Simulation summary

Formula; Space group; Functional; Average volume per atom [Å^3/atom]; expt.
BaScSb; #129; PET-OMat-S (machine-learned potential); 33.7; -
Ti2TaNbC4; #10; DFT-HSE06; 10.5; -
cubic antiperovskite Ca3PbO; -; SG4; 22.3; volume 22.77 Å³/atom (diffraction)
HfZr5Al3N3; #8; DFT-HSE06; 16.2; -
Sc2AsTe; #194; DFT-PBEsol; 22.0; -
La2C2SO; #8; MACE-MPA-0+D3(BJ) (machine-learned potential); 20.4; -
MgSi; #62; DFT-r2SCAN; 18.8; -
LaIrGe2Si; #107; DFT-PBEsol; 18.9; -